We ran r2SCAN+U on Sc$_2$VO$_5$ [P2$_1$/m, monoclinic] and found that its atomic volume is 12.4 Å3/atom. When Sc2VO5 (I-4) is measured, the volume is 11.08 Å³/atom (296 K, diffraction).
We ran r2SCANh on NaCaMnV$_2$(PO$_4$)$_3$ [C2/c, monoclinic] and found that its maximum local moment m$_{max}$ is 4.27 Bohr magnetons, its magnetic polarization J is 0.00 T and its min(E$_{non}$-FM) − E$_{FM}$ is -52 meV per magnetic atom.
We ran PBEsol on Os2Si2TeSe [P21] and found that its bulk modulus B is 163 GPa.
We ran r2SCAN+rVV10 on the (110) surface of Ac2PtN3 [Immm] and found that its surface energy γ is 1.32 J m⁻².
We ran r²SCAN on Zr$_2$W$_3$Re [Pmma, orthorhombic] and found that its atomic volume is 18.2 Å3/atom.
When VRu$_3$ [R$\bar{3}$m, rhombohedral] is calculated with r²SCAN, the crystal density is 10.88 g cm⁻³, the energy above the convex hull of competing phases is 153 meV/atom, the cohesive energy per atom is 5.93 eV per atom and the electronic density of states at the Fermi level N(E$_F$) is 1.00 per eV per atom.
When SbI$_3$Br$_2$Cl$_6$ [P$\bar{1}$, triclinic] is calculated with r2SCAN+D4, the heat of formation is -0.51 eV per atom.
We ran HSE06 on chromium niobate [P$\bar{4}$2$_1$m, tetragonal] and found that its calculated direct gap E$_g$^dir is 3.67 eV. In experiments on CrNbO4 (alloy, P42/mnm), the band gap is 2.39 eV (UV-vis diffuse reflectance).
We ran r²SCAN on the (310) surface of BeIn2O4 [Pnma] and found that its surface energy γ is 1.56 J m⁻².
When Be$_4$GeAs$_4$ [P$\bar{4}$3m, cubic] is calculated with r²SCAN, the heat of formation is -0.06 eV per atom.
We ran r²SCAN on Zn4Be3Ge3O12S [P-43n] and found that its magnetization M is 0.00 Bohr magnetons per atom.
We ran r2SCAN+rVV10 on AlB2-type magnesium diboride and found that its crystal density is 2.67 g cm⁻³, its energy above the convex hull of competing phases is -34 meV/atom, its cohesive energy per atom is 4.99 eV per atom and its electronic density of states at the Fermi level N(E$_F$) is 0.22 per eV per atom. Experimentally, MgB2 (P6/mmm) has a density of 2.62 g/cm³ (theoretical (X-ray) density) and a cohesive energy of 323.3 kcal/mol (derived from the formation enthalpy).
When Ba$_3$Ge$_4$Te [I4/mcm, tetragonal] is calculated with evGW0 from r2SCAN, the evGW0 direct band gap is 1.20 eV.
We ran r2SCAN+rVV10 on Be$_{15}$Se$_{17}$ [Cmm2, orthorhombic] and found that its magnetization M is 0.00 Bohr magnetons per atom.
When a (001) slab of SnIrI$_5$ [P2$_1$, monoclinic] is calculated with r²SCAN, the surface energy γ is 0.03 J m⁻².
When MgSc$_2$O$_4$ [Fd$\bar{3}$m, cubic] is calculated with HSE06, the calculated direct gap E$_g$^dir is 5.72 eV.
When Si$_2$OSe$_3$ [P$\bar{4}$n2, tetragonal] is calculated with r²SCAN, the heat of formation is -1.07 eV per atom.
We ran r2SCANh on Zr3GeO7 [C2/c] and found that its calculated direct gap E$_g$^dir is 3.52 eV, its bandgap calculated with spin–orbit coupling (SOC) is 3.43 eV, its crystal density is 5.48 g cm⁻³ and its energy above the convex hull of competing phases is 48 meV/atom.
We ran r²SCAN on Zn$_8$FeGa$_3$O$_9$N$_3$ [P1, triclinic] and found that its maximum local moment m$_{max}$ is 3.27 Bohr magnetons, its magnetic polarization J is 0.00 T, its spin polarization ratio at the Fermi energy (absolute value) is 0.00 % and its min(E$_{non}$-FM) − E$_{FM}$ is -9 meV per magnetic atom.
When Ti9N7 [P-1] is calculated with r²SCAN, the atomic volume is 10.6 Å3/atom.
When lithium vanadyl phosphate [P$\bar{1}$, triclinic] is calculated with r2SCAN+U, the calculated band-gap energy is 1.62 eV.
We ran r²SCAN on CsSrMnCrN$_4$ [P2$_1$, monoclinic] and found that its shear modulus is 28 GPa and its Young's modulus (Y) is 74 GPa.
We ran r2SCAN+rVV10 on Rb$_3$Sc$_8$S$_{12}$ [C2/m, monoclinic] and found that its heat of formation is -2.12 eV per atom.
When a (001) slab of Cs$_3$K$_3$Ba$_4$Ta$_2$O$_{12}$ [C2/m, monoclinic] is calculated with DD-RSH-CAM, as a correction to r2SCAN+rVV10, the E$_{vac}$ − E$_{VBM}$ (DD-RSH-CAM) is 3.15 eV and the E$_{vac}$ − E$_{CBM}$ (DD-RSH-CAM) is -2.29 eV.
When a (210) slab of B2 iron rhodium is calculated with r²SCAN, the work function is 4.27 eV.
We ran HSE06 on CaIn$_3$GeN$_5$ [C222$_1$, orthorhombic] and found that its calculated band-gap energy is 1.54 eV.
We ran r²SCAN on SrHf$_{20}$Se$_{12}$ [P2$_1$/m, monoclinic] and found that its bulk modulus B is 103 GPa.
When sodium aluminate [I$\bar{4}$2d, tetragonal] is calculated with r²SCAN, the atomic volume is 12.1 Å3/atom.
When Cu2Si2O5 [P21/c] is calculated with r2SCAN+U+rVV10, the atomic volume is 14.0 Å3/atom.
We ran LDA on Sc$_5$Ti$_4$N$_7$ [C2/m, monoclinic] and found that its calculated band-gap energy is 0.00 eV.
We ran r²SCAN on Ag2Nb3O7F3 [P21] and found that its shear modulus is 30 GPa and its Young's modulus (Y) is 76 GPa.
When Ba$_2$Sr$_2$As$_3$ [I2$_1$3, cubic] is calculated with r²SCAN, the heat of formation is -1.29 eV per atom.